formula  space group  case  functional  result  observed
Ca2Rh4GeSb  Pmn21, orthorhombic  -  r2SCAN  mass density 7.67 g/cm3; energy above the convex hull of competing phases 108 meV per atom; atomization energy per atom 4.66 eV per atom; density of states at the Fermi level 0.50 per eV per atom  -
HoAu3  I4/mmm, tetragonal  -  PBE  E_form -0.69 eV per atom  -
GdScRu6C2  Fm-3m, cubic  -  r2SCAN  G 140 GPa; modulus of elasticity 351 GPa  -
TlPt2S3  P-3m1  -  HSE06 with spin-orbit coupling  calculated VBM–CBM gap 1.12 eV  -
KCoF4  C2/c, monoclinic  -  a study of an altermagnet's splitting in HSE06 (with r²SCAN+U's k-mesh correction)  average altermagnetic splitting ⟨ΔE⟩ from HSE06 0.024 eV  -
ZrNiAl-type GdPdAl  -  -  r2SCAN  mass density 7.97 g/cm3; energy above the convex hull of competing phases 11 meV per atom; atomization energy per atom 4.76 eV per atom; density of states at the Fermi level 0.55 per eV per atom  -
γ-TiAl  P4/mmm  -  r2SCAN  E_form -0.45 eV per atom  formation enthalpy = -72.7 kJ/mol
Yb2MgI6  P-31m  -  r²SCAN+rVV10  mass density 5.53 g/cm3; energy above the convex hull of competing phases 13 meV per atom; atomization energy per atom 3.23 eV per atom  -
thiospinel Ni2CoS4  -  -  PBE  V/N 14.8 A^3/atom  -
MnSiTe3  R-3, rhombohedral  -  r²SCAN+rVV10  calculated VBM–CBM gap 0.00 eV  -
LiMn2O3(OH)3  Cm  -  r2SCAN  mass density 3.63 g/cm3; atomization energy per atom 4.39 eV per atom  -
KBiTi2O6  Amm2, orthorhombic  -  r²SCAN+rVV10  net magnetization 0.00 μB/atom  -
ScNiC2  P4/nmm  -  r2SCAN  net magnetization 0.00 μB/atom  -
Sc6ZrAs3  P63mc, hexagonal  -  PBE  E_form -0.88 eV per atom  -
Mn2MoF7  C2, monoclinic  -  r2SCAN  maximum atomic magnetic moment μ_max 4.22 Bohr magnetons; saturation magnetisation μ_0M_s 0.00 T; energy of the lowest non-ferromagnetic order relative to the ferromagnetic state -26 meV per magnetic atom  -
NiMnTc2O6  R3, rhombohedral  -  r2SCAN  E_form -1.62 eV per atom  -
Ag2SnTe2  P2/c, monoclinic  -  HSE06  calculated VBM–CBM gap 0.59 eV  -
ReRuB4  P-6m2, hexagonal  -  r2SCAN  net magnetization 0.00 μB/atom  -
MnS  P-3m1, trigonal  -  PBE  maximum atomic magnetic moment μ_max 3.52 Bohr magnetons; saturation magnetisation μ_0M_s 0.00 T; energy of the lowest non-ferromagnetic order relative to the ferromagnetic state -322 meV per magnetic atom  MnS (α, Fm-3m): ordered moment = 5 μB (for Mn, low temperature, neutron diffraction)
LuCuSe2  P3m1, trigonal  -  r²SCAN+D4  E_form -1.35 eV per atom  -
CrRuCl6  R3  element: Ru  PBEsol+U+V (U and V by linear response)  maximum local magnetic moment (PBEsol+U+V) 2.89 Bohr magnetons  -
Pd3Te4  R-3m, rhombohedral  -  vdW-DF-cx  E_form -0.32 eV per atom  -
LiMoF6  Fm-3m  -  PBE  net magnetization 0.12 μB/atom  -
TlAlS2  I4/mcm, tetragonal  -  r²SCAN+rVV10  E_form -1.01 eV per atom  -
Ta3B8  Fmmm, orthorhombic  -  r2SCAN  E_form -0.61 eV per atom  -
Ca2MgP2  Cmc21  -  HSE06  calculated VBM–CBM gap 2.13 eV  -
U3TiBi3Sb2  P63/mcm  -  r2SCAN  mass density 11.15 g/cm3; energy above the convex hull of competing phases 10 meV per atom; atomization energy per atom 4.17 eV per atom; density of states at the Fermi level 0.56 per eV per atom  -
U6Co9B4  P6/mmm, hexagonal  -  r2SCAN  mass density 13.73 g/cm3; energy above the convex hull of competing phases 58 meV per atom; atomization energy per atom 5.49 eV per atom; density of states at the Fermi level 0.60 per eV per atom  -
SrMgAg  Pnma  -  PBE  K0 32 GPa  -
UHgP  P63/mmc  -  PBE  mass density 12.43 g/cm3; energy above the convex hull of competing phases 700 meV per atom; atomization energy per atom 3.27 eV per atom; density of states at the Fermi level 1.67 per eV per atom  -
NiMnO2  R-3m, rhombohedral  -  r²SCAN+rVV10  mass density 6.24 g/cm3; energy above the convex hull of competing phases 65 meV per atom; atomization energy per atom 5.10 eV per atom  -
CsScSe2  P63/mmc, hexagonal  -  r²SCANh  calculated VBM–CBM gap 2.31 eV  -